Q: What does r2SCANh give for orthorhombic Na2CuAs (Cmcm) (-1% strain applied along the [001] axis)?
A: The calculated smallest direct gap is 1.528 eV, the energy relative to the unstrained cell is 0.346 meV/atom and the uniaxial stress, positive in tension is -0.542 GPa.

Task: estimate the DFT-HSE06 result for tetragonal Gd2BiO2 (I4/mmm) ((001) plane strained biaxially by +1%).
Answer: density of states within about 0.2 eV of the Fermi level 0.109 states/eV per atom, spin polarisation near the Fermi level -1.70 %, largest spin moment on one atom 6.935 μB, energy relative to the unstrained cell 2.304 meV/atom and mean in-plane stress, positive in tension 1.728 GPa

Task: estimate the rSCAN result for WAlO4 (Cmmm) (+3.6% biaxial strain in the (010) plane).
Answer: volume 10.4 Å³/atom
Measurements on unstrained WAlO4 (C2/m) find a volume of 9.78 Å³/atom (diffraction).

Task: estimate the DFT-HSE06 result for PbGeTe4 (I422) (+1% biaxial strain in the (001) plane).
Answer: volume 31.1 Å³/atom

Q: What does PET-OMAD-S (machine-learned potential) give for Sr3YSi4 (Cm)?
A: The energy of formation is -0.56 eV/atom.

Task: estimate the DFT-r2SCAN result for SbGa4As5 (R3m) (remark: without LO-TO splitting).
Answer: top optical phonon 266 cm-1

Task: estimate the DFT-r2SCAN result for orthorhombic TaNi5 (Cmmm).
Answer: density of states within about 0.2 eV of the Fermi level 0.795 states/eV per atom

Task: estimate the SevenNet-l3i5 (machine-learned potential) result for orthorhombic Ti4CoCuAl4 (Amm2).
Answer: shear modulus (Hill average) 39.29 GPa, Young's modulus (Hill average) 106.6 GPa, highest zone-centre vibration of the computed cell 342.5 cm⁻¹, energy of mixing from Ti2CoAl2 and Ti2CuAl2 in the I4mm structure 10.47 meV/atom, Poisson's ratio (Hill average) 0.357 and longitudinal speed of sound in a polycrystal 6.094 km/s